First-principles data

formula	symmetry	system	theory	remark	result	experiment
rhombohedral TiNiF6(01-12) surface	R-3	-	r2SCAN+U	-	IP 9.2 eV	-
GdZn3N3	P63/mmc	-	r²SCAN	-	maximum local moment m_max 6.87 Bohr magnetons; magnetic polarization J 0.00 T; energy gain of the FM state over the most stable alternative spin configuration -1 meV per magnetic atom	-
cubic perovskite URbO3	-	-	r2SCAN+rVV10	without scattering by spins	lattice contribution to the thermal conductivity along a at 300 K (Boltzmann transport, r2SCAN functional) 9.47 W m⁻¹ K⁻¹; b-axis κl at T = 300 K obtained by solving the BTE with the r²SCAN functional 9.47 W m⁻¹ K⁻¹; c-axis lattice thermal conductivity at 300 K from the Boltzmann transport equation with r2SCAN 9.47 W m⁻¹ K⁻¹; isotropic average of the lattice thermal conductivity tensor at 300 K without isotopic disorder (phonon Boltzmann equation, r2SCAN meta-GGA) 9.52 W m⁻¹ K⁻¹; phonon thermal conductivity κph in the direction where it is highest, from the Boltzmann equation with r2SCAN at 300 K 9.47 W m⁻¹ K⁻¹	-
EuEr2S4	Pnma	-	r²SCAN	-	G 37 GPa; Young modulus 94 GPa	-
cubic ordered Hf0.5Zr0.5Os	Fm-3m	-	r²SCAN	-	formation energy per atom -0.7 eV/atom	-
beta-GaS	P63/mmc	-	r2SCAN+rVV10	-	lattice contribution to the thermal conductivity along a at 300 K (Boltzmann transport, r2SCAN functional) 40.27 W m⁻¹ K⁻¹; b-axis κl at T = 300 K obtained by solving the BTE with the r²SCAN functional 40.27 W m⁻¹ K⁻¹; c-axis lattice thermal conductivity at 300 K from the Boltzmann transport equation with r2SCAN 3.02 W m⁻¹ K⁻¹; Λ at κ_cum/κL = 0.5 (r2SCAN phonon BTE, 300 K) 138.7 nm; isotropic average of the lattice thermal conductivity tensor at 300 K without isotopic disorder (phonon Boltzmann equation, r2SCAN meta-GGA) 29.89 W m⁻¹ K⁻¹; τ_4ph⁻¹/τ_tot⁻¹ for heat-carrying modes (r2SCAN-BTE, T = 300 K) 11.6 %	thermal conductivity = 10 W/(m K) (single crystal, in the basal plane, 295 K, steady-state heat flow)
monoclinic ordered Bi2Te2.5S0.5	Cm	-	r2SCAN+rVV10	-	compression modulus 29 GPa	-
AlTa2O6	P42/mnm	-	HSE	-	theoretical minimum direct band gap 1.55 eV; calculated density 8.39 g/cm^3; ΔE vs. competing phases 43 meV atom⁻¹	-
trigonal Tb2O2Se	P-3m1	-	r²SCAN	-	compression modulus 121 GPa	-
orthorhombic In2AuCa(021) surface	Cmcm	-	r²SCAN	-	WF 3.5 eV	-
ZrRh3B	Pm-3m	(310) surface	r²SCAN	-	surface formation energy 2.3 J/m2	-
monoclinic Pd2MnZn2O8	C2/m	-	r²SCAN	-	calculated density 6.18 g/cm^3; ΔE vs. competing phases 39 meV atom⁻¹; cohesive energy Ec 4.03 eV/atom	-
orthorhombic AlZnON	Pmc21	-	r²SCAN	-	phonon thermal conductivity κph in the direction where it is highest, from the Boltzmann equation with r2SCAN at 300 K 29.00 W m⁻¹ K⁻¹; r2SCAN isotope effect P = (κ_pure − κ_nat)/κ_nat on the lattice thermal conductivity at 300 K 3.83 %	-
tetragonal InY5Te4	I4/m	-	r2SCAN+rVV10	-	theoretical electronic band gap 0.0 eV	-
orthorhombic Ga2Au3Ca2	Cmcm	-	GGA-PBEsol	-	atomic volume 21 Å³/atom	-
monoclinic SrTeO4	P21/c	-	G0W0@r2SCAN	-	theoretical Eg,dir − Eg (G0W0, no excitonic effects) 0.01 eV	-
monoclinic ZnCu2SiTe2S2	C2	-	AMSET without the carriers' screening of phonons (r2SCAN's bands fitted to HSE06's, with spin-orbit coupling)	-	μe (AMSET, 300 K) 465 cm² V⁻¹ s⁻¹; AMSET power factor at 300 K and optimal electron doping 11.4 μW/(cm K²); Seebeck coefficient calculated with AMSET at 300 K and an electron concentration of 10¹⁹ cm⁻³ -182 uV/K; maximum n-type thermoelectric figure of merit at 300 K for an assumed κL 0.25; μe (AMSET, 300 K, second-best axis) 470 cm² V⁻¹ s⁻¹; electron POP scattering rate at 300 K (undoped crystal) 15.0 per ps	-
tetragonal Zn9AgMn2	P4/mmm	-	r2SCAN, for the best-conducting or the mean polarisation	above a zero of ε1 at 0.62 eV that is too damped to count	lowest plasmon excitation energy (polarization-averaged or polarized along the best-conducting direction) 13.09 eV	-
TlTmTe2	R-3m	-	r²SCAN	-	compression modulus 35 GPa	-
zircon VGdO4	-	-	Boltzmann equation in r2SCAN+U	without scattering by spins	ratio of maximum to minimum directional lattice thermal conductivity at 300 K from the Boltzmann transport equation with r2SCAN+U 1.24; r2SCAN+U phonon thermal conductivity at 300 K in the direction of poorest heat conduction 7.50 W m⁻¹ K⁻¹; r2SCAN+U BTE lattice thermal conductivity κ_lat at 300 K, averaged over x, y and z 8.08 W m⁻¹ K⁻¹	thermal conductivity = 9.5 W/(m K) (single crystal, along c, undoped, approximate literature average)
orthorhombic PbPrNa	Pnma	-	r²SCAN	-	compression modulus 38 GPa	-
cubic SnTi3	Pm-3m	-	r2SCAN+rVV10	-	compression modulus 112 GPa	-
chalcopyrite SnZnP2	I-42d	-	full matrix elements in PBEsol, on HSE06's bands	-	full-matrix-element hole mobility 260 cm² V⁻¹ s⁻¹	-
monoclinic V2GaO6	Cm	-	r2SCAN+U	-	theoretical electronic band gap 1.6 eV	-
tetragonal Sn2Mn(111) surface	I4/mcm	-	r²SCAN	-	surface formation energy 0.8 J/m2	-
cubic WZnBa2O6	Fm-3m	-	r2SCAN+U	-	G 62 GPa; Young modulus 162 GPa	-
cubic WSnCu6Se8	F-43m	-	HSE	-	hole Fermi surface complexity factor (HSE06) 1.8; mh* in the lightest direction (HSE06) 0.92 m_e; mh* in the heaviest direction (HSE06) 0.92 m_e; HSE06 minimum direct VB1–VB2 splitting near the VBM 0.00 eV; assured hole complexity factor calculated with the HSE06 hybrid functional 1.8; assured hole density-of-states effective mass (HSE06) 1.36 m_e	-
Sr3YIr8	R3m	-	r2SCAN, for the best-conducting or the mean polarisation	above a zero of ε1 at 0.53 eV that is too damped to count	lowest plasmon excitation energy (polarization-averaged or polarized along the best-conducting direction) 22.32 eV	-
monoclinic Mo3GdBaKO12	C2	-	HSE06, on the structure from r2SCAN+U, of the electrons alone, at long wavelengths	-	optical birefringence 0.030; refr. index 1.844	-
hexagonal AlDyCO	P63mc	-	r²SCAN	-	calculated density 6.76 g/cm^3; ΔE vs. competing phases 27 meV atom⁻¹	-
YScO3	P63cm	gap: HSE06, wavelength: 589, thickness: 500	r2SCAN with independent particles and HSE06's gap, at 589 nm	-	real part of the refractive index at 589 nm (provided the direct gap exceeds the photon energy) 1.95; optical birefringence at λ = 589 nm (provided ħω is below the direct bandgap) 0.036	-
Sr2Ga2O5	Pbca	-	r²SCAN	-	formation energy per atom -2.6 eV/atom	-